Computed values

Within DFT (PBEsol), vanadium niobium nitride (VNbN2) (#36) is found to have a lattice constant a of 5.489 Å, a lattice constant b of 5.675 Å, a lattice constant c of 4.921 Å, a density of 7.447 g/cm³, a mean distance to the nearest neighbour of 2.113 Å and a shortest distance between two atoms of 2.110 Å.
chalcopyrite ZnSnAs2 (I-42d) was studied in DFT (PBEsol), where its lattice constant a equals 5.845 Å, its lattice constant c equals 11.75 Å, its density equals 5.527 g/cm³, its mean distance to the nearest neighbour equals 2.495 Å and its shortest distance between two atoms equals 2.452 Å. Experimentally, it has a = 5.851, c = 11.703 Å (experimental value quoted from earlier work) and a density of 5.53 g/cm³ (chalcopyrite, pycnometric).
GaInAsSb (P3m1) was studied in DFT (PBE), where its lattice constant a equals 4.373 Å, its lattice constant c equals 7.204 Å, its density equals 5.305 g/cm³, its mean distance to the nearest neighbour equals 2.595 Å and its shortest distance between two atoms equals 2.505 Å.
Within DFT (PBEsol), Ca2Nb2O7 (Fd-3m) is found to have a lattice constant a of 10.40 Å. Experiment gives Ca2Nb2O7 (Fd-3m) a = 10.34 Å (diffraction).
Within DFT (PBEsol), Zn_Ga (next to 4 As) in Ga3Al2P3As2 (#8) (1-in-9 replacement) is found to have a lattice constant a of 6.755 Å, a lattice constant b of 3.900 Å, a lattice constant c of 16.21 Å, a mean distance from the doped site to its 4 nearest neighbours of 2.407 Å and a change in volume per atom of -0.324 %.
Within r2SCAN meta-GGA, Ti_Zr in hafnium zirconium oxide (HfZrO4) (#65) (1-in-4 replacement) is found to have a lattice constant a of 6.797 Å, a lattice constant b of 6.809 Å, a lattice constant c of 3.197 Å, a mean distance from the doped site to its 6 nearest neighbours of 1.997 Å and a change in volume per atom of -2.450 %.
Ga_Si (next to 1 Mo, 3 Nb, 9 Si and 1 Ti) in titanium niobium molybdenum silicide (TiNb2MoSi8) (#21) (1-in-16 replacement) was studied in r2SCAN meta-GGA, where its lattice constant a equals 8.341 Å, its lattice constant b equals 8.625 Å, its lattice constant c equals 4.754 Å, its mean distance from the doped site to its 14 nearest neighbours equals 2.844 Å and its change in volume per atom equals 0.693 %.
TiSnSSe3 (#6) was studied in r2SCAN+D3(BJ), where its lattice constant a equals 6.028 Å, its lattice constant b equals 3.639 Å, its lattice constant c equals 6.454 Å, its density equals 5.110 g/cm³, its mean distance to the nearest neighbour equals 2.537 Å and its β of the conventional cell equals 90.69 °.
Ni substituting for Co in IrCo3Si4 (R3) (16.7% Ni) was studied in r2SCAN meta-GGA, where its lattice constant a equals 6.344 Å, its lattice constant c equals 7.813 Å, its mean distance from the doped site to its 13 nearest neighbours equals 2.569 Å and its change in volume per atom equals 0.494 %.
Hf_Ti (site 1 of 2) in titanium niobium silicide (Ti3NbSi8) (#8) (1-in-6 replacement) was studied in DFT (PBE), where its lattice constant a equals 7.138 Å, its lattice constant b equals 7.218 Å, its lattice constant c equals 7.121 Å, its mean distance from the doped site to its 10 nearest neighbours equals 2.726 Å and its change in volume per atom equals 1.908 %.
Within DFT (PBE), Ge_Al (site 2 of 5) in intermetallic WCrAl10 (#149) (1-in-30 replacement) is found to have a lattice constant a of 4.880 Å, a lattice constant c of 8.819 Å, a mean distance from the doped site to its 12 nearest neighbours of 2.813 Å and a change in volume per atom of 0.232 %.
barium strontium zirconium oxide (Ba2SrZr3O9) (#123) was studied in DFT (PBE), where its lattice constant a equals 4.209 Å and its lattice constant c equals 12.62 Å.
Within PBE+D3(BJ), HfZrN2Cl2 (#160) is found to have a lattice constant a of 3.582 Å and a lattice constant c of 27.55 Å.
Ta_Nb in intermetallic TiNbCuAl5 (#123) (1-in-4 replacement) was studied in r2SCAN meta-GGA, where its lattice constant a equals 3.798 Å, its lattice constant c equals 8.559 Å, its mean distance from the doped site to its 12 nearest neighbours equals 2.829 Å and its change in volume per atom equals -0.011 %.
ZrNbCN (#156) was studied in DFT (PBEsol), where its lattice constant a equals 3.119 Å, its lattice constant c equals 5.410 Å, its density equals 7.659 g/cm³, its mean distance to the nearest neighbour equals 2.228 Å and its shortest distance between two atoms equals 2.200 Å.
N_O (next to 1 Cd and 3 Sn) in cadmium tin oxide (CdSn2O3) (#12) (1-in-18 replacement) was studied in r2SCAN+D3(BJ), where its lattice constant a equals 9.883 Å, its lattice constant b equals 5.476 Å, its lattice constant c equals 8.642 Å, its mean distance from the doped site to its 4 nearest neighbours equals 2.155 Å and its change in volume per atom equals 1.227 %.
Within r2SCAN meta-GGA, hafnium zirconium selenide (HfZrSe4) (#166) is found to have a lattice constant a of 4.995 Å, a lattice constant c of 18.53 Å, a density of 7.285 g/cm³, a mean distance to the nearest neighbour of 2.668 Å and a shortest distance between two atoms of 2.643 Å.
BN (F-43m) was studied in DFT (PBE), where its lattice constant a equals 3.621 Å, its density equals 3.471 g/cm³, its mean distance to the nearest neighbour equals 1.568 Å and its mean distance from B to its 4 nearest neighbours equals 1.568 Å. Experimentally, it has a = 3.616 Å (c-BN, 298 K, X-ray structural analysis) and a density of 3.49 g/cm³ (cubic (c-BN)).
lead germanide (PbGe3) (#156) was studied in DFT (PBEsol), where its lattice constant a equals 4.218 Å, its lattice constant c equals 14.02 Å, its density equals 6.535 g/cm³, its mean distance to the nearest neighbour equals 2.552 Å and its shortest distance between two atoms equals 2.461 Å.
Te_P in GaAl2PAs2 (#8) (1-in-6 replacement) was studied in r2SCAN meta-GGA, where its lattice constant a equals 13.25 Å, its lattice constant b equals 3.985 Å, its lattice constant c equals 5.622 Å, its mean distance from the doped site to its 4 nearest neighbours equals 2.675 Å and its change in volume per atom equals 1.809 %.
Within DFT (PBE), Co_Os in FeSi-type OsSi (x_Co = 12.5%) is found to have a lattice constant a of 4.754 Å, a mean distance from the doped site to its 4 nearest neighbours of 2.374 Å and a change in volume per atom of -2.417 %.
Sn2Ge2SSe3 (#160) was studied in DFT (PBE), where its lattice constant a equals 4.073 Å and its lattice constant c equals 41.89 Å.
Within PBE+D3(BJ), Al substituting for Sn (site 2 of 2) in ZrSn2SSe5 (P3m1) (1 in 8) is found to have a lattice constant a of 3.763 Å, a lattice constant c of 17.86 Å, a mean distance from the doped site to its 6 nearest neighbours of 2.591 Å and a change in volume per atom of -2.311 %.
N_O (site 10 of 12) in tungsten molybdenum oxide (WMo3O12) (#6) (x_N = 4.17%) was studied in rVV10, where its lattice constant a equals 3.929 Å, its lattice constant b equals 3.736 Å, its lattice constant c equals 14.12 Å, its mean distance from the doped site to its nearest neighbour equals 1.821 Å and its change in volume per atom equals 0.490 %.